Calculations on Cs1 O8 P2 Ta1 [C2/m] with DFT (r2SCAN) yield a volume of 16.9 Å³ per atom.

Calculations on Cu2 Mg1 S2 Se2 Si1 [Pmn2_1] with HSE06+D3 yield a volume of 19.6 Å³ per atom.

Calculations on a Ga1 Gd1(010) slab [Cmcm] with DFT (r2SCAN) yield a work function of 2.83 eV.

Calculations on Mg3ZnTe4 [P-43m] with Boltzmann equation in r2SCAN yield a share of the lattice thermal conductivity that is tunnelling between modes at 300 K by the Boltzmann equation in r2SCAN of 0.98 %, a ratio of the best direction's lattice thermal conductivity to the worst's at 300 K by the Boltzmann equation in r2SCAN of 1.00, a lattice thermal conductivity in r2SCAN at 300 K in the worst direction of 11.65 W/(m K), a mean width of the phonons, as a share of their frequency, at 300 K by the Boltzmann equation in r2SCAN of 0.92 % and a mean lattice thermal conductivity at 300 K by the Boltzmann equation in r2SCAN of 11.65 W/(m K).

With DFT (r2SCAN), we obtain for HfTaAs [Pnma] a width of the hyperbolic range of photon energy of 0.00 eV, a chroma C* of 3, a lightness L* of 77.6, a redness a* of -1, a yellowness b* of 3 and a least plasma energy over polarisations of 3.00 eV.

Calculations on In1 Sc3 Se6 [R3] with DFT (r2SCAN) yield a lattice thermal conductivity along a at 300 K by the Boltzmann equation in r2SCAN of 1.69 W/(m K), a lattice thermal conductivity along b at 300 K by the Boltzmann equation in r2SCAN of 1.69 W/(m K), a lattice thermal conductivity along c at 300 K by the Boltzmann equation in r2SCAN of 2.21 W/(m K), a free path beyond which half of the heat is carried at 300 K by the Boltzmann equation in r2SCAN of 28.3 nm, a mean lattice thermal conductivity with one isotope of each element at 300 K by the Boltzmann equation in r2SCAN of 1.88 W/(m K) and a share of the heat-carrying phonons' scattering that is by four-phonon collisions at 300 K by the Boltzmann equation in r2SCAN of 7.0 %.

Calculations on YMn2Si2 [I4/mmm] with r2SCAN, with independent particles yield a film's extinction coefficient k at 193 nm of 1.96, a film's refractive index n at 193 nm of 2.11 and a thickness for an optical density of 3 at 193 nm of 54 nm.

With DFT (r2SCAN), we obtain for Ga1 Ge1 Sr1 [P6_3/mmc] a net moment of 0.00 μB per atom.

With r2SCAN+rVV10, we obtain for Mo1 Nb5 [P4/mmm] a width of the hyperbolic range of photon energy of 0.00 eV, a chroma C* of 2, a lightness L* of 80.5, a redness a* of 1, a yellowness b* of -1 and a least plasma energy over polarisations of 6.88 eV.

Calculations on C4 Hf6 Pt1 [Cmcm] with Boltzmann equation in r2SCAN (remark: without scattering by electrons; metallic, and in good metals electrons carry most of the heat; the lattice part leaves out scattering by electrons, so may be too high) yield a ratio of the best direction's lattice thermal conductivity to the worst's at 300 K by the Boltzmann equation in r2SCAN of 2.43, a lattice thermal conductivity in its worst direction at 300 K by the Boltzmann equation in r2SCAN of 8.40 W/(m K) and a mean lattice thermal conductivity at 300 K by the Boltzmann equation in r2SCAN of 13.85 W/(m K).

With DFT (r2SCAN), we obtain for As1 S3 Sc4 [R-3m] (spin-orbit: if heavy) a phonon-limited resistivity at 300 K along the best direction in r2SCAN, with any correction for spin-orbit coupling of 30.92 μΩ cm, a ratio of the highest to the lowest resistivity by direction in r2SCAN, with any correction for spin-orbit coupling of 1.09, a phonon-limited resistivity at 77 K by Ziman's formula in r2SCAN, with any correction for spin-orbit coupling of 4.72 μΩ cm, a rise of the phonon-limited resistivity with temperature at 300 K in r2SCAN, with any correction for spin-orbit coupling of 0.366 % per K, a Drude lifetime of the electrons at 300 K in r2SCAN, with any correction for spin-orbit coupling of 6.1 fs and a plasma energy in r2SCAN, with any correction for spin-orbit coupling of 5.03 eV.

Calculations on La1 S6 Y3 [R-3] with r2SCAN+rVV10 yield a net moment of 0.00 μB per atom.

With r2SCAN+U, we obtain for Sr2MgWO6 [I4/m] a volume of 12.4 Å³ per atom.

With DFT (r2SCAN), we obtain for chromium monoboride (CrB) [Cmcm] an energy of formation of -0.42 eV per atom. As measured, it has a formation enthalpy of -75.4 kJ/mol (orthorhombic).

With r2SCAN+rVV10, we obtain for an As1 C2 F13 S1(101) slab [P2_1/c] (remark: perhaps lowered by a distortion) a surface energy of 0.12 J/m².

With AMSET (on r2SCAN's bands), we obtain for cesium lead bromide (CsPbBr3) [Pnma] a mobility of electrons in the photodiode of 4.0 cm²/(V s) and a mobility of holes in the photodiode of 1.0 cm²/(V s).

With hybrid DFT (HSE06), we obtain for barium digermanate (BaGe2O5) [Pbam] a calculated least direct gap of 3.44 eV, a calculated band gap with spin-orbit coupling of 2.94 eV, a density of 5.99 g/cm³ and an energy above competing phases of 207 meV/atom.

Calculations on beta-MgMoO4 [C2/m] with DD-r2SCANH with spin-orbit coupling yield a calculated band gap of 6.83 eV. As measured, MgMoO4 (C2/m) has a band gap of 4.97 eV (single crystal, optical absorption edge).

With DFT (r2SCAN), we obtain for Zr4CN3 [R-3m] a mean ε2 of the transitions between bands from 800 to 2500 nm of 15.8, a mean absorption of a small sphere in water from 700 to 1350 nm of 1.47 μm² per μm³ and a mean absorption of a small sphere in water from 400 to 700 nm of 46.2 μm² per μm³.

With hybrid DFT (HSE06), we obtain for K1 Na1 O3 Ti1 [C2/c] a calculated least direct gap of 5.47 eV.

Calculations on a Cu1 Pr2 Rh2(010) slab [C2/c] with DFT (r2SCAN) yield a surface energy of 1.20 J/m².

With DFT (r2SCAN), we obtain for Au7 Ir1 [Fm-3m] a volume of 17.0 Å³ per atom.

With DFT (r2SCAN), we obtain for the (101) surface of Lu5SbTe5 [C2/m] a surface energy of 0.47 J/m².

Calculations on Rh3 Si2 Y1 [Imma] with r2SCAN with the coupling to phonons yield a Sommerfeld coefficient γ in r2SCAN, with any correction for spin-orbit coupling of 2.47 mJ/(mol K²).

Calculations on Ge1 O5 Te1 [P2_1] with hybrid DFT (HSE06) yield a calculated least direct gap of 3.58 eV and a calculated band gap with spin-orbit coupling of 3.58 eV.

Calculations on O6 Te1 Y2 [P2_12_12_1] with DFT (r2SCAN) yield an energy of formation of -2.79 eV per atom.

Calculations on gamma-Sr2GeSe4 (temperature: 300) with DFT-PBEsol yield a lattice thermal conductivity along c at 300 K by the Boltzmann equation in PBEsol of 0.59 W/(m K).

With DFT (r2SCAN), we obtain for an anti-ThCr2Si2-type La2BiO2(101) slab a surface energy of 0.67 J/m².

With hybrid DFT (HSE06), we obtain for Hg1 Li2 Si1 Te4 [I-42m] an energy of formation of -0.56 eV per atom.

With DFT (r2SCAN), we obtain for La5Si3 [I4/mcm] a volume of 28.3 Å³ per atom. As measured, it has a volume of 28.05 Å³/atom (diffraction).

Calculations on Al3 Mg2 Zn1 [P6_3/mmc] with DFT (r2SCAN) yield a volume of 17.8 Å³ per atom.

With DFT (r2SCAN), we obtain for the (210) surface of orthorhombic ZnSnN2 [Pna21] a surface energy of 1.68 J/m².